When ScAgSeS (R3m, #160) (using the AgInSeS cell parameters) is calculated with v2-sregTM, the calculated bandgap energy is 1.35 eV.

We ran DFT-LDA on Sr4Zn (I4/mmm) and found that its calculated bandgap energy is 0.00 eV.

We ran HSE06 hybrid DFT on PdRhCoY₄ (P2/m, #10) and found that its calculated bandgap energy is 0.00 eV.

When PtTiHf₂Se₈ (P2/m, #10) (at 2 GPa) is calculated with rev-vdW-DF2, the calculated bandgap energy is 0.00 eV.

When CaSiF₆ (calcium fluosilicate) (R3̄, #148) ([0001] axis strained by +2%, remaining dimensions unchanged) is calculated with GLLB-SC, the calculated bandgap energy is 13.84 eV.

When RhMnCl₆ (C2, #5) (↑↑↓ spin order) is calculated with DFT (PBEsol) (remark: doubtful: the gap is so narrow that the bands may be crossed or inverted), the calculated bandgap energy is 0.09 eV.

Measurements on unstrained TeO2 (Pbca) find an optical gap of 3.7 eV (optical absorption). We ran DD-r2SCANH on beta-tellurium(IV) oxide (Pbca, #61) (+1.6% strain applied along the [001] axis) and found that its calculated bandgap energy is 4.13 eV.

When Cd₆Hg₂S₇Se (P3m1, #156) (-1% biaxial strain parallel to (112̄0)) is calculated with HSE06 hybrid DFT, the calculated bandgap energy is 1.30 eV.

We ran rSCAN on GaFeRbF₆ (P312, #149) (+1.2% [0001]/[11̄00] shear strain) (remark: doubtful: the cells may be in different spin or electronic states, so their differences needn't come from the stated change) and found that its calculated bandgap energy is 1.06 eV.

We ran DFT (PBEsol) on W₈NbTa₂ (C2/m, #12) (at 6 GPa) and found that its calculated bandgap energy is 0.00 eV.

Experiment gives unstrained LiO (P63/mmc) an optical gap of 3.0 eV (powder, 295 K, UV/Vis diffuse reflectance). When hexagonal dilithium peroxide (P6₃/mmc, #194) (-1.5% biaxial strain parallel to (101̄0)) is calculated with HSE06 hybrid DFT, the calculated bandgap energy is 4.71 eV.

We ran PBEsol+DMFT on V₂SSe₃ (Pmn2₁, #31) (+1.5% biaxial strain parallel to (001)) and found that its calculated bandgap energy is 0.00 eV.

We ran r2SCAN+rVV10 on VWTa₂Te₈ (P3m1, #156) and found that its calculated bandgap energy is 0.00 eV.

We ran HSE06 hybrid DFT on ZnPbSSe (P6₃mc, #186) (using the HgZnSSe cell parameters) and found that its calculated bandgap energy is 1.14 eV.

We ran HSE06 hybrid DFT on BaSrGe2Se4 (P2/m) and found that its calculated bandgap energy is 1.78 eV.

When Ni₆CrSi (P4/mmm, #123) is calculated with PBEsol+SOC, the calculated bandgap energy is 0.00 eV.

When Pt₆CaB₂ (P6/mmm, #191) (at 4.5 GPa) is calculated with HSE06 hybrid DFT, the calculated bandgap energy is 0.00 eV.

When Ge6Se5Te (C2/m) (at 2 GPa) is calculated with WC, the calculated bandgap energy is 0.00 eV.

We ran HSE06 hybrid DFT on Ga₄Au₃AgO₈ (R3̄m, #166) and found that its calculated bandgap energy is 1.27 eV.

When CoTaGe₂ (P4/nmm, #129) (using the HfCoGe₂ cell parameters) is calculated with HSEsol, the calculated bandgap energy is 0.00 eV.

When MnGaCu₂Se₄ (Aem2, #39) is calculated with r2SCAN meta-GGA (remark: not the ground state), the calculated bandgap energy is 0.00 eV.

As measured, CuBS2 (I-42d) has an optical gap of 3.61 eV (at an unstated temperature, by diffuse reflectance, on a powder). We ran DFT-LDA on CuBS2 (P21) (+0.75% uniaxial strain along [001]) and found that its calculated bandgap energy is 1.26 eV.

We ran HSE06 hybrid DFT on NbPt4S6Se4 (P3m1) (+0.8% uniaxial strain along [11-20]) and found that its calculated bandgap energy is 0.00 eV.

When SrCaZnS3 (Cmcm) (on the lattice of BaCaZnS3) is calculated with HSE12s, the calculated bandgap energy is 3.43 eV.